DFT results

formula & symmetry & measured & functional & volume [Å³/atom] \\
\hline
scandium hafnium tantalum germanide (ScHf4TaGe4) & P4/m & - & r2SCAN meta-GGA & 18 \\
matlockite-type BaClF & P4/nmm & volume 23.56 Å³/atom (diffraction) & rev-vdW-DF2 & 23 \\
La-Rh-Bi compound La2Rh3Bi2 & Pmmn & - & r2SCAN+rVV10 & 24 \\
cadmium phosphide (CdP4) & P2_1/c & volume 20.67 Å³/atom (diffraction) & r2SCAN+rVV10 & 20 \\
LiHo3Ge2O8F2 & C2/c & volume 12.19 Å³/atom (diffraction) & HSE06 hybrid DFT & 12 \\
double perovskite OsNd2LiO6 & - & - & r2SCAN meta-GGA & 12 \\
strontium tin oxide (Sr2Sn3O8) & P6_3mc & - & r2SCAN meta-GGA & 16 \\
Ti-Ni-Ga compound TiNiGa & P-62m & volume 14.08 Å³/atom (diffraction) & DFT (PBEsol) & 13 \\